Simulation summary

formula & symmetry & case & theory & remark & result & measured \\
\hline
LaPdIn & P-62m & (11-21) surface, another cut & r2SCAN meta-GGA & - & γ$_{surf}$ 1.02 J/m^2 & - \\
MgCd3Te4 & P-43m & - & r²SCAN+rVV10 & - & volume 34.3 Å3/atom & - \\
Heusler Rh$_2$MnSn & - & (221) facet & r2SCAN meta-GGA & - & γ$_{surf}$ 1.78 J/m^2 & - \\
Cs$_3$BiO$_3$ & P2$_1$3 & - & r²SCAN+rVV10 & - & mass density 5.71 g/cm^3; E$_{compound}$ − E$_{competing}$ phases -106 meV/atom; cohesive energy E$_c$ 3.45 eV/atom & - \\
LiSc3Pd2 & Fd-3m & - & r2SCAN meta-GGA & - & enthalpy of formation -0.59 eV/atom & - \\
Hf$_2$Ge$_3$Si & Amm2 & - & r2SCAN meta-GGA & - & net spin moment 0.00 Bohr magnetons per atom & - \\
ZrTi$_2$O$_6$ & Cmc2$_1$ & - & r2SCAN meta-GGA & - & computed smallest valence-to-conduction band separation at the same k-point 3.26 eV & - \\
DyGaO3 & Fddd & - & r2SCAN meta-GGA & - & mass density 7.61 g/cm^3; E$_{compound}$ − E$_{competing}$ phases 32 meV/atom & - \\
Y$_3$As$_2$O & P4/nmm & (001) facet & r2SCAN meta-GGA & - & γ$_{surf}$ 0.89 J/m^2 & - \\
ScSe & P63/mmc & (10-10) surface & r2SCAN meta-GGA & - & DFT-r2SCAN adsorption energy of atomic hydrogen -1.07 eV; NH$_2$ adsorption energy using the regularized-restored SCAN (r²SCAN) functional -2.10 eV; E$_{ads}$(H) − E$_{ads}$(NH$_2$) (r²SCAN) 1.03 eV & - \\
Mg2Ir5ZnB2 & P4/mbm & (310) surface & r2SCAN meta-GGA & - & γ$_{surf}$ 2.17 J/m^2 & - \\
Cs$_3$LaIrO$_6$ & R$\bar{3}$c & - & DFT (PBEsol) & - & mass density 6.19 g/cm^3; E$_{compound}$ − E$_{competing}$ phases 12 meV/atom & - \\
monoclinic NaCaBiMoO₆ & P2₁, #4 & - & HSE06 hybrid DFT & - & computed smallest valence-to-conduction band separation at the same k-point 4.05 eV; computed band gap including spin-orbit coupling 3.95 eV & - \\
Ti8Pt8Si7As & F-43m & - & DFT (PBEsol) & - & net spin moment 0.00 Bohr magnetons per atom & - \\
YFe$_4$Pt$_2$ & P4$_2$/mnm & (221) facet & r2SCAN meta-GGA & - & γ$_{surf}$ 1.87 J/m^2 & - \\
Ti$_2$Si$_2$SeS & P4mm & - & r2SCAN meta-GGA & - & volume 15.7 Å3/atom & - \\
KNaAgSeCl & Cmc2$_1$ & - & r2SCAN meta-GGA & - & r2SCAN-calculated ε$_{inf}$ 5.00 & - \\
PdGe & P4/nmm & - & DFT (PBEsol) & - & modulus of elasticity in shear 39 GPa; E-modulus 108 GPa & - \\
MoO3 & P212121 & - & r2SCAN meta-GGA & - & computed electronic band gap 2.20 eV & MoO3 (Pnma): band gap = 2.9 eV (crystalline) \\
Mn$_5$Co$_2$Rh$_2$Au$_4$Si & Cmmm & - & r2SCAN meta-GGA & - & mass density 11.63 g/cm^3; cohesive energy E$_c$ 4.25 eV/atom; N(E$_F$) 0.249 per eV per atom & - \\
Al2GeSe4 & P-3m1 & - & r²SCAN+D4 & - & net spin moment 0.00 Bohr magnetons per atom & - \\
α-SrHPO4 & P-1 & - & HSE06 hybrid DFT & - & computed electronic band gap 7.09 eV & - \\
RbKHf$_6$Ti$_9$C$_{12}$O$_6$ & P$\bar{6}$c2 & - & r2SCAN meta-GGA & - & net spin moment 0.00 Bohr magnetons per atom & - \\
BiCu$_2$SbS$_4$ & P2$_1$/m & - & r²SCAN+D4 & - & mass density 5.77 g/cm^3; E$_{compound}$ − E$_{competing}$ phases 22 meV/atom & - \\
Ag$_2$CuPSe$_4$ & I$\bar{4}$ & - & r2SCAN meta-GGA & - & net spin moment 0.00 Bohr magnetons per atom & - \\
HfZr$_2$WC$_4$ & P6$_3$/mmc & isolated Cu solute atom & r2SCAN meta-GGA & - & dissolution energy of copper 2.75 eV; solution energy of Cu referenced to its chemical potential at saturation 2.75 eV; ΔV$_{rel}$(Cu) 10.6 Å3; heat of solution at saturation minus that from the element 0.00 eV & - \\
Zn15Sn2Ge15As32 & P-4 & - & HSE06 hybrid DFT & - & enthalpy of formation -0.19 eV/atom & - \\
PbCl2-type barium iodide & - & - & HSE06 hybrid DFT & - & volume 43.4 Å3/atom & volume = 42.18 Å³/atom (diffraction) \\
Fe$_4$B$_6$O$_{13}$ & I$\bar{4}$2m & ion: O, by: vacancy, directions: 1 & r²SCAN+U (on a learned potential's structures, which DFT didn't relax again where its forces were small, with any size correction from that potential's own relaxations) & here with no correction for the supercell's size & activation energy for oxygen migration by the vacancy mechanism along the most favourable path 0.58 eV & - \\
MnSn3O8 & P21/c & (111) surface & r²SCAN+rVV10 & - & IP 7.37 eV & - \\
CaSnF6 & R-3 & - & r2SCAN meta-GGA & - & conduction-band density of states effective mass 0.77 m0; m*$_{DOS}$,h 43.06 m0; smallest vertical gap to the next band up among states near the conduction band edge 4.21 eV; lightest principal electron mass 0.77 m0; maximum directional electron effective mass 0.80 m0; splitting between the spin-up and spin-down conduction band minima 0.00 eV & - \\
Cu$_2$NiAl & F$\bar{4}$3m & (211) facet, spin-unpolarized & r2SCAN meta-GGA & - & γ$_{surf}$ 1.96 J/m^2 & - \\